First-principles data

According to DFT-HSE06, K₂O₇SrTa₂ [I4/mmm, No. 139] has an atomic volume of 14.4 Å³ per atom. In the lab, it shows a volume of 14.42 Å³/atom (diffraction). According to r2SCAN+rVV10, BiSn₄Te₃ [I4/mmm, No. 139] has an atomic volume of 31.3 Å³ per atom. According to DFT-r2SCAN, Ir₆O₁₉Sr₄ [I23, No. 197] has an atomic volume of 13.8 Å³ per atom. At the DFT-r2SCAN level, antifluorite Mg₂Sn shows an atomic volume of 25.7 Å³ per atom. In the lab, Mg2Sn (Fm-3m) shows a volume of 25.80 Å³/atom (diffraction). According to DFT-r2SCAN, Au₃BaSi [P4/nmm, No. 129] has an atomic volume of 22.8 Å³ per atom. According to DFT-r2SCAN, LiPd2Sn [Fm-3m] has an atomic volume of 15.6 Å³ per atom. As measured, it has a volume of 15.36 Å³/atom (diffraction). According to r2SCANh, InSbTe3 [R3m] has an atomic volume of 33.3 Å³ per atom. At the DFT-HSE06 level, O₁₅Sr₅Ta₄ [P3̄c1, No. 165] shows an atomic volume of 13.3 Å³ per atom. According to DFT-r2SCAN, DyN₂Ta [Pnma, No. 62] has an atomic volume of 12.5 Å³ per atom. According to r2SCAN+rVV10, Sn4SiS6 [Cc] has an atomic volume of 26.6 Å³ per atom. At the r2SCAN+rVV10 level, LuP3O9 [Cc] shows an atomic volume of 13.9 Å³ per atom. As measured, LuP3O9 (R-3) has a volume of 14.67 Å³/atom (100 K, diffraction). According to DFT-r2SCAN, Co₃Ni [Pm3̄m, No. 221] has an atomic volume of 10.7 Å³ per atom. At the HSEsol level, Be₂La₂O₅ [C2/c, No. 15] shows an atomic volume of 11.1 Å³ per atom. According to DFT-r2SCAN, Ga₃Y₄Zn [Pmm2, No. 25] has an atomic volume of 23.9 Å³ per atom. At the DFT-HSE06 level, C₃N₆Sm₂ [R3̄c, No. 167] shows an atomic volume of 17.5 Å³ per atom. At the DFT-r2SCAN level, Zr4TiN5 [R-3m] shows an atomic volume of 11.6 Å³ per atom. At the r2SCAN+rVV10 level, Sb₃Sn [Im3̄m, No. 229] shows an atomic volume of 28.7 Å³ per atom. According to DFT-r2SCAN, CNb₃Zn [Cmcm, No. 63] has an atomic volume of 14.8 Å³ per atom. According to DFT-r2SCAN, Ba5GeBr5 [C2/m] has an atomic volume of 40.9 Å³ per atom. At the r2SCAN+rVV10 level, Al8SbAs7 [F-43m] shows an atomic volume of 23.5 Å³ per atom. At the DFT-r2SCAN level, La₄O₄S₂Se [Amm2, No. 38] shows an atomic volume of 20.6 Å³ per atom. At the DFT-r2SCAN level, C₂NZr₆ [C2/m, No. 12] shows an atomic volume of 16.9 Å³ per atom. According to DFT-r2SCAN, Th3AsN3 [R-3] has an atomic volume of 21.8 Å³ per atom. According to r2SCAN+U, Cu₂Mg₃O₅ [C2/m, No. 12] has an atomic volume of 10.2 Å³ per atom. At the DFT-r2SCAN level, BaNi2Ge [Pmmn] shows an atomic volume of 20.5 Å³ per atom. At the DFT-r2SCAN level, Sc6WO12 [R-3] shows an atomic volume of 11.3 Å³ per atom. When it is measured, the volume is 11.64 Å³/atom (diffraction). According to DFT-r2SCAN, K₂Mg₆Pb₃ [P6̄2m, No. 189] has an atomic volume of 30.7 Å³ per atom. At the DFT-r2SCAN level, BeO [P42/mnm] shows an atomic volume of 7.1 Å³ per atom. In the lab, it shows a volume of 6.97 Å³/atom (diffraction). At the DFT-r2SCAN level, V2NH [R-3m] shows an atomic volume of 8.0 Å³ per atom. At the r2SCANh level, BCuHg₂S₄ [I4̄2m, No. 121] shows an atomic volume of 19.4 Å³ per atom. According to DFT-HSE06, TlCu2Se3 [Cc] has an atomic volume of 23.7 Å³ per atom. At the DFT-r2SCAN level, Fe₃Rh [P4/mmm, No. 123] shows an atomic volume of 12.6 Å³ per atom.